Simulation summary

With DFT (PBE), we obtain for alpha-Ge an a-axis length of 5.759 Å, a ρ of 5.053 g/cc and a mean nearest-neighbour (NN) spacing of 2.494 Å. Measurements on Ge (Fd-3m) find a = 5.66 Å and a density of 5.323 g/cm³ (diamond cubic, 293 K).
With DFT (r2SCAN), we obtain for tetragonal Cu2GaN2I in I-4m2 (cell parameters taken from Cu2AlN2I) a density of states N(E) averaged over approximately E_F ± 0.2 eV of 0.384 states/eV per atom.
With PBE0@PBE, we obtain for orthorhombic CsPbSnI5 in Fmmm (+1% axial strain along [010] at fixed cross-section) a calculated minimum direct band gap of 3.336 eV.
Calculations on tetragonal Sr2MnS4 in I4/mmm (biaxial ε_∥ = +1.2%, (001) plane) with DFT (PBEsol) yield a magnetization M of 0.46 μ_B/atom.
Calculations on a two-dimensional structure of ZrSnS4 with DFT (PBEsol) yield an IP of 6.51 eV.
With DFT (PBEsol), we obtain for hexagonal Pd2Ge in P63/mmc a volume per atom of 14.7 Å^3/atom.
Calculations on L10 NiPt in P4/mmm with BLYP yield a density of states N(E) averaged over approximately E_F ± 0.2 eV of 1.520 states/eV per atom, a mean carrier speed at the Fermi energy of 3.185 10⁵ m/s, a spin polarization near the Fermi level of -63.95 %, a VRH shear modulus G of 79.35 GPa, a modulus of elasticity (Hill average) of 210.9 GPa and a C11 of 316.9 GPa.
Calculations on orthorhombic TiMoAl4 in Amm2 with DFT (PBEsol) yield an E_form of -0.30 eV atom⁻¹.
Calculations on rhombohedral Mn4Fe8Ge3Si in R-3m with DFT (PBE) yield a volume per atom of 11.4 Å^3/atom.
Calculations on monoclinic AgCoV3O8 in Cm with PBE+U yield a magnetization M of 0.39 μ_B/atom.
With DFT (PBEsol), we obtain for Ni3Cu3InBi in Pm (+0.5% biaxial strain in the (001) plane) a density of states N(E) averaged over approximately E_F ± 0.2 eV of 0.529 states/eV per atom, a strain energy E_s of 0.384 meV/atom and a mean in-plane stress (negative in compression) of 0.965 GPa.
With DFT (PBE), we obtain for tetragonal Pb2CGe in P-4m2 (+0.75% [001]/[100] shear strain) a mean nearest-neighbour (NN) spacing of 2.486 Å, a shortest C–neighbor distance in the first coordination shell of 2.403 Å and a longest center-to-vertex distance in the C coordination polyhedron of 2.408 Å.
Calculations on CdZrO2Br2 in P4mm (at 4 GPa) with PBE+D3(BJ) yield a calculated minimum direct band gap of 1.209 eV.
With GFN1-xTB (tight binding), we obtain for columbite TiO2 (uniaxially strained by +1.6% along [001]) (remark: doubtful) a m_e* of 3.69 mₑ. As measured, unstrained TiO2 (anatase, I41/amd) has an electron mass of 1 m_e (single crystal).
With DFT (PBEsol), we obtain for rhombohedral InBSb2 in R3m a volume per atom of 25.6 Å^3/atom.
With DFT (PBE), we obtain for cubic VCo2Pb in Fm-3m an E_form of 0.27 eV atom⁻¹.
Calculations on hexagonal CaZnO2 in P-6m2 with MACE-MPA-0 (machine-learned potential) yield a lowest Γ-point phonon frequency excluding acoustic modes (imaginary reported as negative) of -139.7 cm⁻¹.
Calculations on Au4InSn in R3 with DFT (LDA) yield a density of states N(E) averaged over approximately E_F ± 0.2 eV of 0.289 states/eV per atom.
Calculations on monoclinic BaSrTi2O6 in Cm (+4.5% (001) biaxial strain, out-of-plane dimension fixed) with DFT (r2SCAN) yield a lowest Γ-point phonon frequency excluding acoustic modes (imaginary reported as negative) of 45.48 cm⁻¹, a mean high-frequency relative permittivity of 4.816 and a long-wavelength index of refraction (isotropic average) of 2.195. Experiment gives Ba0.5Sr0.5TiO3 (alloy, Pm-3m) an electronic permittivity of 5.72 (298 K, square of refractive index, film deposited at 40% OMR, refractive index squared). Experiment gives Ba0.5Sr0.5TiO3 (alloy, perovskite, Pm-3m) a refractive index of 2.19 (film, at 850 nm, average over 800-900 nm, Swanepoel envelope).
With DFT (PBE), we obtain for SnGe2O6 in C222 (on the lattice of SnSi2O6) (remark: doubtful) a mean nearest-neighbour (NN) spacing of 1.739 Å and an avg. NN distance at the Ge site (4 neighbors) of 1.717 Å.
Calculations on tetragonal BaEuTi2O6 in P4/mmm with DFT (PBEsol) (remark: doubtful) yield a density of states N(E) averaged over approximately E_F ± 0.2 eV of 0.639 states/eV per atom and a spin polarization near the Fermi level of 72.27 %.
With DFT (PBEsol), we obtain for Heusler FeCo2In in Fm-3m (+3% (001) biaxial strain, out-of-plane dimension fixed) a magnetization M of 1.29 μ_B/atom.
With DFT (PBEsol), we obtain for Al2AsSb in P3m1 a volume per atom of 25.9 Å^3/atom.
With DFT (PBE), we obtain for orthorhombic InAlPSb in Pmm2 (+3% [010]/[100] shear strain) (remark: without LO-TO splitting) a highest optical phonon frequency at Γ of 350 cm⁻¹.
With DFT (PBEsol), we obtain for a two-dimensional structure of HfSTe (under an in-plane biaxial strain of +1%) a density of states N(E) averaged over approximately E_F ± 0.2 eV of 0.152 states/eV per atom.
Calculations on rhombohedral TiTaCo3Al3 in R-3m with MACE-MPA-0 (machine-learned potential) yield a C44 of 51.60 GPa, a Hill-averaged Poisson ratio of 0.304, an isotropic aggregate V_P of 5.473 km/s, a transverse sound velocity v_t of the polycrystalline aggregate of 2.904 km/s and a θ_D from elastic constants of 405.2 K.
With DFT (PBE), we obtain for orthorhombic PbSi2Ge3 in C222 (biaxial ε_∥ = -3%, (010) plane) an a-axis length of 5.663 Å, a b-axis lattice constant of 17.94 Å, a lattice parameter c of 5.714 Å, a ρ of 5.506 g/cc, a mean nearest-neighbour (NN) spacing of 2.465 Å and a shortest Pb–neighbor distance in the first coordination shell of 2.665 Å.
Calculations on trigonal Sn2S2SeTe in P3m1 with DFT (LDA) yield a density of states N(E) averaged over approximately E_F ± 0.2 eV of 0.487 states/eV per atom.
With PBE+D3(BJ), we obtain for TaWS4 in P-6m2 (+1% biaxial strain in the (0001) plane, other dimensions held) a density of states N(E) averaged over approximately E_F ± 0.2 eV of 0.393 states/eV per atom.
With TPSS, we obtain for MnCo in P-6m2 a density of states N(E) averaged over approximately E_F ± 0.2 eV of 1.305 states/eV per atom and a mean carrier speed at the Fermi energy of 3.169 10⁵ m/s.
Calculations on tetragonal Tl2Ba2CuO6 (uniaxially strained by -1.5% along [001]) with PET-OMAD-S (machine-learned potential) yield a volume per atom of 15.5 Å^3/atom. When unstrained Tl2Ba2CuO6 (Cmce) is measured, the volume is 15.87 Å³/atom (diffraction).
Calculations on rhombohedral Co2PCl in R3m (at a pressure of 2 GPa) with DFT (LDA) yield a density of states N(E) averaged over approximately E_F ± 0.2 eV of 0.572 states/eV per atom, a mean carrier speed at the Fermi energy of 2.699 10⁵ m/s, a spin polarization near the Fermi level of -41.61 % and a largest on-site spin moment of 1.171 μ_B.